In4GaBP3As3 in Cm was studied in WC (remark: doubtful: it includes the strain energy of another functional's geometry), where its formation enthalpy equals -0.12 eV/atom. Within PET-OMAD-S (machine-learned potential), ScAlSb2 in R3m is found to have a formation enthalpy of -0.21 eV/atom. Within WC, MoCoSi in F-43m (remark: doubtful: the average over energy may be far from the value at the Fermi level itself, and can even change the other way) is found to have an electronic density of states near the Fermi level (within about 0.4 eV) of 1.050 states/eV per atom and a spin polarization near EF of 31.13 %. Within MACE-MPA-0 (machine-learned potential), HfTa2Mo2C5 in C2/m is found to have a lowest q = 0 optical phonon frequency ν_opt (minus sign if imaginary) of 67.94 cm⁻¹. Neutral antisite nickel on the arsenic sublattice (site 3 of 4) in Co3Ni3P2As4 in Cm (24-atom supercell, elemental reference states) was studied in r²SCAN (remark: doubtful: it includes the strain energy of another functional's geometry), where its defect formation enthalpy ΔHf equals 1.60 eV. a cubic zirconium mononitride(001) slab (slab thickness = 6.8 Å) was studied in rev-vdW-DF2, where its theoretical Eg equals 0.00 eV. When bulk ZrN (Fm-3m) is measured, the band gap is 0 eV (a metal, no gap). The (10-10) surface of GeTe in P63/mmc (18.4 Å film) was studied in PBE, where its work function Φ equals 4.33 eV. Experimentally, GeTe (R3m) has a work function of 4.8 eV (2e+20 carriers per cm³, p-type, from Al-Al2O3-GeTe junction, tunnelling). Within PBE, a (100)-oriented film of Ta6C5Si (around 10 Å thick, {110} surface in the parent cubic setting) is found to have a work function Φ of 3.92 eV.